Calculated properties

We ran DFT-PBEsol on VNbBiTaLi$_4$O$_{12}$ (R3, rhombohedral) and found that its volume per atom is 10.4 Å³/atom. We ran rigid-ion Morse (force field) on Zr$_2$SrBaO$_6$ (Amm2, orthorhombic) (remark: doubtful) and found that its volume per atom is 14.6 Å³/atom. When Pb$_4$Te$_3$S (Pm$\bar{3}$m, cubic) is calculated with DFT-r2SCAN, the volume per atom is 33.1 Å³/atom. When Al$_2$Ru$_3$Si (P$\bar{3}$m1, trigonal) is calculated with DFT-PBEsol, the volume per atom is 12.8 Å³/atom. We ran DFT-PBE on AlI$_3$O$_9$ (P6$_3$, hexagonal) and found that its volume per atom is 14.8 Å³/atom. When Zn$_3$Cd$_2$MgO$_6$ (P31m, trigonal) is calculated with MACE-MPA-0 (machine-learned potential), the volume per atom is 13.8 Å³/atom. We ran PET-OMat-S (machine-learned potential) on SiC (C2/m, monoclinic) and found that its volume per atom is 10.9 Å³/atom. Measurements on SiC (R3m) find a volume of 10.33 Å³/atom (diffraction). We ran PET-MAD-S 1.6+D3(BJ) (machine-learned potential) on ordered CdS0.25Se0.25Te0.5 (#25) and found that its volume per atom is 30.4 Å³/atom. When MgHgCd$_3$Se$_5$ (Cm, monoclinic) is calculated with DFT-r2SCAN, the volume per atom is 28.4 Å³/atom. When In$_3$PAs$_2$ (P3m1, trigonal) is calculated with PET-OMAD-S (machine-learned potential), the volume per atom is 27.3 Å³/atom. We ran SevenNet-l3i5 (machine-learned potential) on V$_2$LuYO$_8$ (I$\bar{4}$, tetragonal) and found that its volume per atom is 11.9 Å³/atom. We ran WC on NbTaAgLiO$_6$ (R3, rhombohedral) and found that its volume per atom is 11.5 Å³/atom. We ran MACE-MPA-0 (machine-learned potential) on CrMoSi$_4$ (C2/m, monoclinic) and found that its volume per atom is 12.9 Å³/atom. When IrTiSi$_2$ (P2$_1$/m, monoclinic) is calculated with DFT-PBEsol, the volume per atom is 14.0 Å³/atom. We ran DFT-PBEsol on MoWTa (Fmm2, orthorhombic) and found that its volume per atom is 16.1 Å³/atom. When K8TiPbO8 (P1) is calculated with AM05, the volume per atom is 20.0 Å³/atom. We ran DFT-PBEsol on BaTeS$_2$ (P$\bar{4}$2$_1$m, tetragonal) and found that its volume per atom is 25.5 Å³/atom. We ran SevenNet-0 (machine-learned potential) on NaBiF6 (sodium hexafluorobismuthate) (Fm-3m) and found that its volume per atom is 20.1 Å³/atom. When NaBiF6 (R-3) is measured, the volume is 16.36 Å³/atom (diffraction). We ran DFT-PBE on ordered In0.5Ga0.25Al0.25N (#6) and found that its volume per atom is 13.4 Å³/atom. When anti-Ruddlesden–Popper Bi$_2$Ca$_4$O is calculated with DFT-PBEsol, the volume per atom is 25.8 Å³/atom. When B1 NaBr is calculated with PET-MAD-S 1.6 (machine-learned potential), the volume per atom is 26.3 Å³/atom. Measurements on it find a volume of 26.65 Å³/atom (305 K, diffraction). We ran PET-OMat-S (machine-learned potential) on TiZrN$_2$ (R$\bar{3}$m, rhombohedral) and found that its volume per atom is 10.9 Å³/atom. We ran DFT-PBEsol on WNb$_3$O$_8$ (C2/m, monoclinic) and found that its volume per atom is 11.5 Å³/atom. When HfCdAs$_2$O$_8$ (I$\bar{4}$m2, tetragonal) is calculated with MACE-MPA-0 (machine-learned potential), the volume per atom is 12.7 Å³/atom.